Simulation summary

HfZr2WN4 [P2/m] by r2SCAN => volume 11.4 Å³/atom
CsB2NbO6 [R-3m] by r2SCAN => volume 14.3 Å³/atom [experiment: CsB2NbO6 (Pmn21): volume = 14.58 Å³/atom (diffraction)]
AgTl2GaF6 [P-3m1] by PBEsol => volume 18.5 Å³/atom
RhCu2Ga [P4/mmm], +2% [110] uniaxial strain by r2SCAN => volume 12.8 Å³/atom
MgGaAlSeS2Te [P1], biaxially strained by +0.8% in the (001) plane by HSE06 => volume 25.8 Å³/atom
PtNi2Ga [P4/mmm] by LDA => volume 12.0 Å³/atom
CdY2Ag [P4/mmm] by HSE06 => volume 25.3 Å³/atom
CoPtCu10 [C2/m] by EAM (force field) => volume 11.6 Å³/atom
Ta2CSn [R-3m] by optB86b-vdW => volume 15.8 Å³/atom
1T-NbTe2, at 0.5 GPa by optB88-vdW => volume 28.2 Å³/atom [experiment: NbTe2 (C2/m) at ambient pressure: volume = 26.20 Å³/atom (diffraction)]
Rb4Pd2Se3S [Cm] by MACE-MPA-0 (machine-learned potential) => volume 29.8 Å³/atom
V2TiSiC4 [P3m1] by r2SCAN => volume 11.5 Å³/atom